Simulation summary

We ran DFT-PBEsol on monoclinic YHf (C2/m) and found that its atomic volume is 25.4 Å³ per atom.
When rhombohedral K₄PtPd (R3̄m) is calculated with vdW-DF (remark: doubtful: it includes the strain energy of another functional's geometry), the E_f is -0.18 eV atom⁻¹.
When a neutral Sb vacancy (V_Sb) (site 2 of 3) in tetragonal ordered Cu₂Sb₀.₇₅As₀.₂₅ (P4mm) (24-atom cell) is calculated with DFT-PBEsol, the mean radial displacement of the defect's first coordination shell (positive outward) is 0.004 Å and the maximum host-atom displacement is 0.067 Å.
When a Mg substitutional on Cu (Mg_Cu) (next to 3 Ag and 8 Al) in trigonal CoAgCu₂Al₆ (P3m1) (1 in 6) is calculated with DFT-PBEsol, the density of states within about 0.4 eV of the Fermi energy is 0.260 states/eV per atom.
When an atomically thin sheet of monoclinic BiSbTe₃ (P2₁/m) (1 layer) is calculated with PBE+D3(BJ), the valence band maximum below the vacuum level is 5.11 eV.
When a neutral Ru vacancy in RuO2 (P42/mnm) (24-atom cell, O-rich) is calculated with MACE-MPA-0 (machine-learned potential), the formation energy E_f is -0.46 eV.
We ran PBE+D3 on an atomically thin sheet of orthorhombic Sb₂Se₃ (Pnma) (2 layers) and found that its E_vac − E_CBM is 4.21 eV. In the lab, Sb2Se3 (Pnma) shows an electron affinity of 4.15 eV.
We ran DFT-r2SCAN on Nb substituting for Mo in WMoS3Se (P3m1) (1 in 4) (remark: doubtful: it includes the strain energy of another functional's geometry) and found that its substitutional energy is -0.49 eV.
We ran PET-OMAD-S (machine-learned potential) on wurtzite MgO (P63mc) and found that its atomic volume is 11.9 Å³ per atom. In experiments on MgO (Fm-3m), the volume is 9.35 Å³/atom (300 K, diffraction).
We ran DFT-PBEsol on monoclinic Mg₂CdHg₃S₆ (Cm) and found that its m_h* (harmonic average over directions) is 0.216 m0, its shear modulus (VRH average) is 16.48 GPa, its Hill-averaged Young's modulus is 45.25 GPa, its maximum phonon frequency at Γ (simulation cell) is 336.8 cm⁻¹, its excess enthalpy over a mechanical mixture of R3m CdHgS₂ and R3m MgHgS₂ is 0.425 meV per atom and its Poisson's ratio (Voigt–Reuss–Hill average) is 0.373.
We ran GLLB-SC on demicheleite-(I) (BiSI) and found that its average electron effective mass is 0.41 m0.
We ran DFT (LDA) on an atomically thin sheet of monoclinic VSnSe₄ (C2/m) (1 layer) and found that its density of states within about 0.2 eV of the Fermi energy is 0.493 states/eV per atom, its spin polarization around the Fermi energy is 51.17 % and its max. atomic spin moment m_s is 1.081 Bohr magnetons.